DFT results

A two-dimensional crystal of Ga₂SeS in P2/m (2 layers) was studied in LDA, where its ionization potential equals 5.82 eV.
Within HSE06, a (001) slab of rutile TiO₂ (7.4 Å film) is found to have an ionization potential of 6.62 eV. In experiments on it, the ionisation energy is 7.36 eV (single crystal, (001) face, photoelectron spectroscopy).
Within r2SCAN, a (010) slab of In₃Al₂N₃P₂ in Cm (5.4 Å film) is found to have an ionization potential of 5.09 eV.
Within HSE06, a (100)-oriented slab of TlInSe (about 11 Å thick (on the ordered crystal's own axes), with Cs for the outermost Tl) is found to have an ionization potential of 2.23 eV.
Within LAK, a (001) slab of Li₉BiSb₂ in Immm (6.9 Å film) is found to have an ionization potential of 3.97 eV.
A (110) slab of InGaSb₂ in Pmc2₁ (11.6 Å film) was studied in LDA, where its ionization potential equals 4.72 eV.
Within vdW-DF3-opt2, a (110) slab of LaTaN₂O in Pmc2₁ (9.9 Å film) is found to have an ionization potential of 5.77 eV.
Within LDA, a (101) slab of Rb₂TeBr₆ in I4/m (18.6 Å film) is found to have an ionization potential of 6.34 eV.
Within WC, a (112̄0) slab of Y₂CF₂ in P3̄m1 (5.4 Å film) is found to have an ionization potential of 2.42 eV.
A (100) slab of Cd₂SeTe in Pmn2₁ (8.9 Å film) was studied in r2SCAN, where its ionization potential equals 5.77 eV.
Within PBEsol, a (100) slab of Ba₂UCuO₆ in I4/m (11.4 Å film) is found to have an ionization potential of 4.49 eV.
Within LDA, the (010) surface of Ga2Al3AsSb4 in Cm (6.4 Å film) is found to have an ionization potential of 5.08 eV.